Formula & Symmetry & Case & Method & Remark & Result & lab value \\
\hline
BaSr2Pd6Sn3 & C2/m & - & PET-MAD-S 1.6 (machine-learned potential) & - & cell volume per atom 25 Å³/atom & - \\
AgGaCl$_3$Br & P1 & - & HISS & doubtful & hole effective mass (harmonic mean over directions) 5.027 mₑ & - \\
Rb$_2$SO$_2$F$_4$ & I4/mmm & - & r²SCAN & doubtful & hole effective mass (harmonic mean over directions) 8.766 mₑ & - \\
Rb3CuI2 & Immm & +0.5% biaxial strain in the (001) plane & r²SCAN & - & cell volume per atom 49 Å³/atom & - \\
La$_5$YIn$_2$N$_2$ & I4/mmm & - & HSE & - & bulk elastic modulus 74 GPa & - \\
Sc$_4$Au$_3$In & R$\bar{3}$m & under biaxial strain of +2% in the (10$\bar{1}$0) plane & HSE & - & calculated E$_{gap}$ 0.0 eV & - \\
NbSnS$_2$Se$_2$ & P$\bar{3}$m1 & under biaxial strain of -2.4% in the (0001) plane & rVV10 & without LO-TO splitting & top zone-centre optical mode 352 cm^-1 & - \\
Na$_2$Bi$_2$O$_2$SSe & P4mm & - & rVV10 & - & cell volume per atom 20 Å³/atom & - \\
LiNi$_2$Si & Fm$\bar{3}$m & - & GGA-PBEsol & - & cell volume per atom 10 Å³/atom & - \\
B20 PtAl & P2$_1$3 & uniaxial ε_[111] = +3.6%, ε$_⊥$ = 0 & HSE & without LO-TO splitting & top zone-centre optical mode 328 cm^-1 & - \\
In2Ga2AlAs5 & I-4m2 & - & GGA-PBEsol & - & lowest ω$_{opt}$(Γ) (< 0 if imaginary) 45.73 cm^-1 & - \\
TaC (tantalum carbide) & P$\bar{6}$2m & - & HSE & without LO-TO splitting & top zone-centre optical mode 847 cm^-1 & - \\
Bi$_2$Se$_3$ (bismuth selenide) & P2$_1$/m & - & PET-OMat-S (machine-learned potential) & without LO-TO splitting & top zone-centre optical mode 172 cm^-1 & Bi2Se3 (R-3m): highest zone-centre phonon = 173 cm⁻¹ (Raman) \\
MnZnS$_2$ & P$\bar{4}$m2 & - & r²SCAN+rVV10 & - & cell volume per atom 20 Å³/atom & - \\
Cs2PdF3Cl & Amm2 & - & GGA-PBEsol & - & shear modulus (VRH average) 8.60 GPa; Young's modulus (Voigt–Reuss–Hill average) 21.96 GPa; ν$_H$ 0.277; polycrystalline longitudinal elastic wave velocity v$_l$ 2.545 km/s; transverse sound velocity v$_t$ of the polycrystalline aggregate 1.414 km/s & - \\
SrCuO2 & Cmcm & -3% biaxial strain in the (010) plane & PBEsol+DMFT & - & calculated E$_{gap}$ 1.8 eV & unstrained SrCuO2 (Cmcm): band gap = 1.42 eV (single crystal, 300 K, polarized absorption) \\
SrNi$_2$As$_2$ & I4/mmm & - & r²SCAN & - & mean density of states in a window of roughly ±0.2 eV centred on E$_F$ 0.618 states/eV per atom & - \\
SbGaF$_6$ & R$\bar{3}$ & at the lattice parameters of SbAlF$_6$ & GGA-PBEsol & without LO-TO splitting & top zone-centre optical mode 565 cm^-1 & - \\
MgCd$_4$TeS$_4$ & Imm2 & - & r²SCAN+D3(BJ) & - & hole effective mass (harmonic mean over directions) 0.468 mₑ & - \\
AgGaTeS & I2$_1$2$_1$2$_1$ & - & r²SCAN & - & calculated E$_{gap}$ 1.1 eV & - \\
Nb$_2$Re$_3$ & C2/m & - & mBEEF & - & ΔE$_f$ -0.1 eV per atom & - \\
AgBeAs & P63/mmc & - & r²SCAN & - & hole effective mass (harmonic mean over directions) 0.360 mₑ & - \\
Na$_2$CdSTe & P3m1 & shear strain of +1.12% between the [1$\bar{1}$00] and [0001] directions & r²SCAN & without LO-TO splitting & top zone-centre optical mode 253 cm^-1 & - \\
TiAgAl2 & P-6m2 & - & PET-OMAD-S (machine-learned potential) & - & bulk elastic modulus 91 GPa & - \\
La$_2$Au$_3$Ag & Pmm2 & - & GGA-PBEsol & - & mean density of states in a window of roughly ±0.2 eV centred on E$_F$ 0.826 states/eV per atom; shear modulus (VRH average) 17.88 GPa; Young's modulus (Voigt–Reuss–Hill average) 49.87 GPa; intraband plasma frequency ω$_p$ (isotropic average) 4.515 eV; direction-averaged ρλ 12.84 10⁻¹⁶ Ω m²; ν$_H$ 0.395 & - \\
BaPdGa & P4/nmm & - & r²SCAN & - & cell volume per atom 28 Å³/atom & - \\
MgVO3 & Cmcm & - & HISS & - & lowest ω$_{opt}$(Γ) (< 0 if imaginary) 103.7 cm^-1 & - \\
RePt8 & I4/mmm & - & GGA-PBEsol & - & lowest ω$_{opt}$(Γ) (< 0 if imaginary) 83.76 cm^-1 & - \\
Y$_2$Sc$_2$GaN$_5$ & Immm & at the lattice parameters of Y$_2$Sc$_2$InN$_5$ & r²SCAN+rVV10 & - & calculated E$_{gap}$ 0.9 eV & - \\
Mo$_5$Pt & Cmmm & at the lattice parameters of V$_5$Pt & HSE & without LO-TO splitting & top zone-centre optical mode 331 cm^-1 & - \\
In$_3$Al$_2$As$_3$Sb$_2$ & R3m & under biaxial strain of +1.5% in the (10$\bar{1}$0) plane & r²SCAN & - & strain component in the direction normal to (10$\bar{1}$0) -1.052 % & - \\
CaFeS$_2$O$_8$ & C2/m & - & LAK & - & net spin moment 0.3 μ_B/atom & - \\